Computed values

| crystal | symmetry | case | measured | theory | remark | mean atomic volume [Å³/atom] |
|---|---|---|---|---|---|---|
| barium aluminum fluoride BaAlF6 | Fm-3m | - | - | SevenNet-l3i5 (machine-learned potential) | - | 21.2 |
| Ga4SeS3Te2 | Cm | - | - | LDA | - | 25.1 |
| Al3NPAs | P3m1 | uniaxially strained by +2% along [1-100] | - | AM05 | - | 17.7 |
| BeCd6SeTe6 | R3m | - | - | PET-OMat-S+D3(BJ) (machine-learned potential) | - | 32.1 |
| MgAcGeBr | R-3m | - | - | vdW-DF2 | - | 33.1 |
| Au2C | P63/mmc | - | - | PET-OMat-S (machine-learned potential) | - | 14.8 |
| tetragonal YC2 | I4/mmm | (001)-plane biaxial strain: +1% | unstrained YC2 (I4/mmm): volume = 13.95 Å³/atom (diffraction) | SOGGA | - | 13.6 |
| CuSiO3 | Pmma | uniaxially strained by -3% along [010] | unstrained CuSiO3 (R-3): volume = 15.50 Å³/atom (diffraction) | rVV10 | not the ground state | 11.6 |
| rhombohedral Sb | R-3m | (11-20)-plane biaxial strain: -1% | unstrained Sb (R-3m): volume = 30.20 Å³/atom (diffraction) | PBEsol+SOC | - | 29.5 |
| epsilon-TaN | P-62m | at a pressure of 4 GPa | TaN (P-62m) at ambient pressure: volume = 11.34 Å³/atom (diffraction) | r2SCAN+SOC | - | 11.2 |
| indium gallium aluminum arsenide InGaAl4As6 | P3m1 | - | - | PBEsol | - | 23.6 |
| lanthanum copper nitride La3CuN3 | P4/mmm | - | - | BEEF-vdW | - | 18.1 |
| wolframite-type MgWO4 | P2/c | (001)-plane biaxial strain: +1% | unstrained MgWO4 (P2/c): volume = 10.98 Å³/atom (diffraction) | HSE06 | - | 11.1 |
| Mg-Ir-Rh compound Mg6IrRh2 | P-3m1 | - | - | AM05 | - | 16.4 |
| SbAsS2F2 | Pmn21 | - | - | rVV10 | - | 18.2 |
| tetradymite-type Bi2Se2Te | - | (0001)-plane biaxial strain: +1.5% | unstrained Bi2Se2Te (R-3m): volume = 29.43 Å³/atom (diffraction) | HSE06+D3(BJ) | - | 29.3 |
| Sr-Ti-Pt-Al compound SrTiPt2Al | I-4m2 | - | - | MACE-MPA-0 (machine-learned potential) | - | 20.6 |
| Ti-Ru-Al compound TiRuAl2 | F-43m | - | - | PBEsol | - | 14.1 |
| Rb2PoCl6 | I4/m | - | - | LDA | - | 28.0 |
| ZnAl2Se3Te | P1 | - | - | PET-OMAD-S (machine-learned potential) | - | 25.2 |
| Ba2HfTiRh2P4 | C222 | - | - | vdW-DF | - | 22.6 |
| magnesium gallium selenide MgGa2Se4 | R-3m | - | - | LDA | - | 23.5 |
| cesium yttrium tin chloride CsYSnCl6 | P312 | (0001)-plane biaxial strain: -0.75% | - | mBEEF | - | 37.6 |
| Ba2Ga2TaNbO10 | P-1 | (001)-plane biaxial strain: +1.2% | - | PBEsol | - | 14.5 |
| Cd3Zn2S4Te | R3m | - | - | AM05 | - | 24.7 |
| Pd-Rh compound PdRh3 | P-6m2 | - | - | PBEsol | - | 13.8 |
| BaTiF6 | Fm-3m | - | - | SCAN+rVV10 | - | 22.0 |
| LaTaO4 | I41/a | at 1.5 GPa | LaTaO4 (Cmc21) at ambient pressure: volume = 13.70 Å³/atom (diffraction) | PBEsol | - | 13.6 |
| GaAl2B2N5 | Cm | - | - | r2SCAN+D3(BJ)-ATM | - | 8.6 |
| Ti3Nb3C4Si2 | P3m1 | - | - | PBEsol | - | 12.3 |
| TiMo | Cmme | - | - | PBEsol | - | 15.8 |
| titanium tin oxide TiSnO4 | I-4m2 | - | - | HSE06 | - | 12.5 |